DFT results

* MoGePt (space group I4mm): PBE mean Fermi velocity 4.235 10⁵ m/s
* GaNi2As (space group Pmn21): r2SCAN formation energy -0.3 eV per atom
* Al4RhNi2Co (space group Fmm2): PET-OMat-S (machine-learned potential) bulk modulus 166 GPa
* AlIn4P5 (space group R3m): PBE0 calculated smallest direct gap 2.427 eV; vs lab value: Al0.2In0.8P (P63mc): band gap 1.8 eV (nanostructure, 300 K, broad cathodoluminescence peak assigned to the shell)
* zinc-blende ZnSe, +1% biaxial strain parallel to (111): WC volume 23 Å³ per atom; vs lab value: unstrained ZnSe (F-43m): volume 22.55 Å³/atom (diffraction)
* chromium(III) phosphide (space group I4/mmm): TPSS density of states within about 0.4 eV of the Fermi level 0.437 states/eV per atom, largest spin moment on one atom 2.470 μB
* Al4Ni3 (space group C2/m), -2.4% biaxial strain parallel to (100): EAM (force field) volume 14 Å³ per atom
* TiNaSSe (space group Pmm2): LDA longest distance from Na to its first shell of neighbours 2.792 Å
* tungsten(IV) telluride, isolated sheet, uniaxial strain εyy = +1%, y in-plane and ⊥ shortest lattice vector: PBE density of states within about 0.2 eV of the Fermi level 0.178 states/eV per atom
* NbTaLiKO6 (space group R3): PBEsol density 5.271 g/cm³, mean distance to the nearest neighbour 2.000 Å, lattice constant a 5.368 Å, lattice constant c 15.75 Å, mean distance from the K site to its 6 nearest neighbours 2.612 Å
* NbBiLi2Se6 (space group P4/m): PBEsol density of states within about 0.2 eV of the Fermi level 0.354 states/eV per atom
* SiSn (space group Cm), +1.5% biaxial strain in the (001) plane, other dimensions held: r2SCAN mean distance to the nearest neighbour 2.518 Å, shortest distance from Si to its first shell of neighbours 2.377 Å, longest distance from Si to its first shell of neighbours 2.635 Å
* NiZr2 (space group I4/mcm), -2.4% biaxial strain parallel to (001): LDA volume 17 Å³ per atom; vs lab value: unstrained NiZr2 (I4/mcm): volume 18.47 Å³/atom (diffraction)
* In2CuLiTe4 (space group I-4), +2% biaxial strain parallel to (001): PET-MAD-S 1.6 (machine-learned potential) energy relative to the unstrained cell 2.972 meV/atom, mean in-plane stress, positive in tension 0.747 GPa
* Ca2AuGaO4 (space group P4/mmm): MACE-MPA-0 (machine-learned potential) elastic constant C44 9.25 GPa
* GaCd2Ni3 (space group P4/mmm): MACE-MPA-0 (machine-learned potential) volume 14 Å³ per atom